Pd$_{2}$Cu$_{2}$InSnBi$_{2}$ (P3m1, #156), 1/1 SL; GGA-PBEsol; electronic density of states near the Fermi level (within about 0.4 eV): 0.372 states/eV per atom
ScInGa$_{2}$O$_{6}$ (R3, #146), 1/1 SL; GGA-PBE; calculated bandgap: 2.87 eV
AuCuPd (P2/m), 1 + 1 superlattice; r²SCAN; atomic volume: 14.8 A^3/atom
Hf$_{4}$CN (I$\bar{4}$m2, #119); GGA-PBEsol; formation energy per atom: -1.00 eV atom⁻¹
Al$_{3}$Au (I4/mmm, #139); r²SCAN; ρ: 7.151 g/cc; mean NN distance: 2.833 angstrom; cell length a: 4.006 angstrom; unit-cell parameter c: 8.043 angstrom; average distance from Au to its 12 nearest neighbors: 2.836 angstrom
Fe$_{2}$CoNiB$_{4}$ (Pmc2$_{1}$, #26), 2/2 SL; GGA-PBEsol (remark: doubtful: the average over energy may be far from the value at the Fermi level itself, and can even change the other way); electronic density of states near the Fermi level (within about 0.4 eV): 0.471 states/eV per atom; DOS spin polarization near E$_{F}$: -11.41 %
tin disulfide (SnS$_{2}$), free-standing 2D crystal; DFT-LDA; electron affinity (EA): 5.38 eV
InGaS$_{2}$, free-standing 2D crystal; DFT-LDA (remark: doubtful); electron affinity (EA): 4.59 eV
InAlP$_{2}$ (P$\bar{4}$m2, #115); GGA-PBEsol; atomic volume: 22.7 A^3/atom
BaSrPt$_{2}$P$_{2}$ (P$\bar{3}$m1, #164); GGA-PBEsol; calculated bandgap: 0.00 eV
Ga3AlAs4 (Amm2); HSE06@PBE; calculated bandgap: 1.48 eV; vs experimental value: Ga0.75Al0.25As (alloy, F-43m): band gap 1.81 eV (film, 300 K, direct, reflectivity)
MoReS$_{2}$TeSe (Pm, #6), 1/1 SL; DFT-LDA; electronic density of states near the Fermi level (within about 0.4 eV): 0.422 states/eV per atom
Y2Ag2MgSn (P3m1), 1 + 1 superlattice; PET-MAD-S 1.6 (machine-learned potential); G$_{VRH}$: 27.43 GPa; Young's modulus (Voigt–Reuss–Hill average): 71.81 GPa; maximum zone-centre phonon frequency ω$_{max}$ of the modelled cell: 246.3 cm^-1; Poisson's ratio (Hill): 0.309; longitudinal sound velocity v$_{l}$ (polycrystalline): 3.991 km s⁻¹; transverse elastic wave velocity in the polycrystal: 2.098 km s⁻¹
WMoS$_{4}$ (P$\bar{6}$m2, #187); GGA-PBE; hole effective mass (harmonic mean over directions): 0.676 mₑ
Mg$_{2}$TeSe (P4/mmm, #123), 1/1 SL; GGA-PBE; hole effective mass (harmonic mean over directions): 0.304 mₑ; G$_{VRH}$: 34.85 GPa; Young's modulus (Voigt–Reuss–Hill average): 85.62 GPa; Poisson's ratio (Hill): 0.229; longitudinal sound velocity v$_{l}$ (polycrystalline): 4.725 km s⁻¹; transverse elastic wave velocity in the polycrystal: 2.803 km s⁻¹
CdZnSeS (P$\bar{4}$m2, #115), 4/4 SL; r²SCAN; calculated bandgap: 1.38 eV; vs experimental value: Cd0.5Zn0.5S0.5Se0.5 (wurtzite, P63mc): band gap 2.43 eV (film, 300 K, optical transmission)